With HSE06 hybrid DFT, we obtain for ordered Mg₀.₅Cd₀.₅S [P3m1, trigonal] (at a pressure of 8 GPa) a calculated smallest direct gap of 3.552 eV. With DFT (PBE), we obtain for a 2D form of WO₂ a calculated smallest direct gap of 1.899 eV. With HSE03, we obtain for KScSn₂O₆ [Amm2, orthorhombic] (in the KScTi₂O₆ lattice) a calculated smallest direct gap of 5.304 eV. With PBE0@PBE, we obtain for AlB5N6 [Amm2] (at 2 GPa) a calculated smallest direct gap of 5.423 eV. With HSE06@PBE, we obtain for CdZnSSe [P3m1, trigonal] (-1.2% biaxial strain parallel to (0001)) a calculated smallest direct gap of 2.010 eV. In experiments on Cd0.5Zn0.5S0.5Se0.5 (wurtzite, P63mc), the band gap is 2.45 eV (film, 300 K, optical transmission). With HSE06 hybrid DFT, we obtain for LiInSn2O6 [Pmm2] a calculated smallest direct gap of 2.521 eV. With r2SCAN+D4, we obtain for α-HgI2 [P42/nmc] a calculated smallest direct gap of 1.494 eV. In experiments on HgI2 (P42/nmc), the band gap is 2.13 eV (tetragonal, 298 K). With PBE0, we obtain for ordered Ti₀.₅Zr₀.₅S₂ [P-3m1, trigonal] a calculated smallest direct gap of 1.829 eV.